Calculated properties

PBEsol+DMFT run on Co7Pt2Y3 (R-3m) finished: largest persistent d-electron local moment in the paramagnet = 0.539 μ_B, highest instantaneous on-site magnetic moment of the d electrons = 1.544 μ_B, quasiparticle mass enhancement factor m*/m_b = 1.849
DFT-PBEsol run on TaMoS2Se2, sheet (remark: doubtful) finished: workfunction = 5.84 eV
MACE-MPA-0 (machine-learned potential) run on LaSnSbO6 (P-31c) finished: volume = 14.6 Å^3/atom
DFT-r2SCAN run on Fe2PdPt6 (C2/m) finished: magnetic moment per atom = 0.99 μB per atom
DFT-PBEsol run on ordered CsSn0.5Ge0.5I3 (R3m), +1% [11-20] uniaxial strain finished: mean lateral strain ε_lat = -0.328 %
DFT-HSE06 run on KMgRbSnTe4 (P4_222) finished: heat of formation = -0.79 eV per atom
DFT-PBEsol run on BiSSc (P4/nmm) finished: lowest optical-branch frequency at the BZ center (negative for an imaginary mode) = -92.09 1/cm
DFT-r2SCAN run on CsRbK2Sr4Bi4 (I4mm), +1.6% biaxial strain in the (001) plane finished: theoretical E_g (direct) = 1.173 eV
vdW-DF-cx run on BaSr3Ca4Bi4S2 (Amm2) finished: theoretical E_g = 0.72 eV
r²SCAN+rVV10 run on CrNi5 (Cmmm) finished: theoretical E_g = 0.00 eV
PET-MAD-S 1.6 (machine-learned potential) run on V6CO2 (P-31m) (remark: without LO-TO splitting) finished: highest phonon wavenumber at q = 0 (without LO–TO splitting) = 738 1/cm
DFT-r2SCAN run on CSnTa3 (Cmcm) finished: bulk modulus K = 190 GPa
DFT-r2SCAN run on FH4Na5 (R-3m), +0.5% (0001) biaxial strain finished: average electron effective mass = 0.51 m_0
DFT (LDA) run on CdTe (R-3m) finished: hole effective mass m_h* harmonically averaged over directions = 0.407 m_0, G_H = 14.01 GPa, polycrystalline Young's modulus (Hill) = 36.61 GPa, second-order elastic constant C11 = 62.97 GPa, second-order elastic constant C12 = 30.56 GPa; vs experiment: CdTe (F-43m): hole mass = 0.72 mₑ (of the heavy hole), shear modulus = 14.2 GPa, Young's modulus = 38.1 GPa (literature aggregate value)
DFT-HSE06 run on Ga2O2ScY5 (Amm2), under +1.5% shear between [010] and [100] finished: theoretical E_g = 0.00 eV
DFT-HSE06 run on BiCu4In3 (C2/c) (remark: doubtful: it includes the strain energy of another functional's geometry) finished: heat of formation = 0.02 eV per atom
PET-OMat-S (machine-learned potential) run on Se3SiYb4 (I4/mmm) finished: volume = 22.8 Å^3/atom
DFT (LDA) run on PdNi2Cu2In (P3m1) finished: electronic density of states near the Fermi level (within about 0.2 eV) = 0.564 states/eV per atom
PET-OMat-S (machine-learned potential) run on Br6CaInPbTl (R3) finished: heat of formation = -1.34 eV per atom
PET-MAD-S 1.6 (machine-learned potential) run on Cu2GeHgSe3Te (Cm), +2.4% [010] uniaxial strain finished: volume = 24.8 Å^3/atom
PET-MAD-S 1.6 (machine-learned potential) run on BaS4SnSr (P2_1/m) (remark: without LO-TO splitting) finished: highest phonon wavenumber at q = 0 (without LO–TO splitting) = 384 1/cm
DFT-HSE06 run on Ba4Ta2O9 (P63/m), +2.4% uniaxial strain along [1-100] finished: volume = 17.8 Å^3/atom; vs experiment: unstrained Ba4Ta2O9 (P63/m): volume = 17.83 Å³/atom (diffraction)
DFT-PBEsol run on CuIr3Si4Zr2 (P-4m2) finished: volume = 15.3 Å^3/atom
DFT (LDA) run on Rb2InBiI6 (Fm-3m) finished: volume = 44.8 Å^3/atom
r²SCAN+rVV10 run on FeNi9Zr2 (P4/mmm) finished: theoretical E_g = 0.00 eV
GAM run on ordered Ta0.5Nb1.5CoSi2 (Cm) finished: electronic density of states near the Fermi level (within about 0.2 eV) = 0.631 states/eV per atom
PET-OMat-S (machine-learned potential) run on AsCu3Te4 (I-42m) finished: second-order elastic constant C44 = 20.64 GPa, Voigt-Reuss-Hill Poisson ratio ν_VRH = 0.367, longitudinal sound velocity v_l (polycrystalline) = 3.508 km/s, shear sound speed (polycrystalline) = 1.608 km/s, elastic Debye temperature θ_D = 179.4 K
HSE06+D3 run on C2N2Te (Cmce) finished: theoretical E_g = 4.25 eV
DFT-PBEsol run on NiRu2Sn3 (Cmmm) finished: lowest optical-branch frequency at the BZ center (negative for an imaginary mode) = -67.97 1/cm
DFT-PBEsol run on Nb4Ti (C2/m), +1.6% [100] uniaxial strain finished: volume = 17.4 Å^3/atom
DFT-PBEsol run on AsGa5N2P2 (Imm2), uniaxially strained by +2% along [010], zero transverse strain finished: elastic strain energy = 4.020 meV atom⁻¹, σ_uniaxial (tensile > 0) = 3.857 GPa
DFT-PBEsol run on L12 Ni3Sn, +2.4% [001] uniaxial strain finished: mean magnitude of the group velocity on the Fermi surface = 1.526 10⁵ m/s, elastic strain energy = 3.736 meV atom⁻¹, σ_uniaxial (tensile > 0) = 4.247 GPa